Calculated properties

crystal	symmetry	system	functional	remark	result	measured
zircon lutetium vanadate	-	+3% uniaxial strain along [001]	PET-OMat-S (machine-learned potential)	-	lowest optical phonon at the zone centre (negative if imaginary) 87.47 cm⁻¹	-
w-boron nitride	P63mc, #186	-	rev-vdW-DF2	-	volume 5.9 Å³/atom	BN (F-43m): volume = 5.91 Å³/atom (diffraction)
Pd4GeSn	P-6m2	-	PBEsol	-	density of states within about 0.2 eV of the Fermi level 0.468 states/eV per atom	-
Ca2MnMoO6	R-3m, #166	-	r²SCAN	-	net moment 0.00 μB/atom	-
Cu2GaAlTe4	I-4, #82	-	PBE	-	energy of formation -0.30 eV/atom	-
ZnCd3Se4	I-42m	-1.6% uniaxial strain along [110]	PBE+D3(BJ)	-	lattice constant a 6.373 Å; lattice constant c 9.226 Å; density 6.370 g/cm³; mean distance to the nearest neighbour 2.618 Å; shortest distance from Zn to its first shell of neighbours 2.551 Å; longest distance from Zn to its first shell of neighbours 2.567 Å	-
Ti2NbN3	I4/mmm, #139	-	PET-OMAD-S (machine-learned potential)	-	shear modulus (Hill average) 145.3 GPa; Young's modulus (Hill average) 367.2 GPa; elastic constant C11 443.1 GPa; elastic constant C12 231.5 GPa; elastic constant C13 99.13 GPa; elastic constant C33 580.5 GPa	-
Hf4CN3	C2/m, #12	C2/m order with 38% unlike pairs	r²SCAN	-	density 13.59 g/cm³; mean distance to the nearest neighbour 2.243 Å; lattice constant a 10.18 Å; lattice constant b 4.534 Å; lattice constant c 9.090 Å; β of the conventional cell 116.6 °	-
MgCdTe2	R3m, #160	-	r²SCAN+D3(BJ)	-	energy of formation -0.78 eV/atom	-
Si2CGe	P3m1, #156	-1.5% uniaxial strain along [0001]	CHGNet 0.3.0 (machine-learned potential)	doubtful: it relaxed to a cell whose proportions differ from the given one's by over 8%	energy relative to the unstrained cell 1.248 meV/atom; uniaxial stress, positive in tension -1.657 GPa	-
Y3Sc2In3N8	Pm, #6	-1.5% uniaxial strain along [010]	HSEsol	-	calculated band gap 2.24 eV	-
Nb4VC2N3	Cm, #8	-2% biaxial strain in the (001) plane	PBEsol	-	density of states within about 0.2 eV of the Fermi level 0.462 states/eV per atom; energy relative to the unstrained cell 16.81 meV/atom; mean in-plane stress, positive in tension -13.27 GPa	-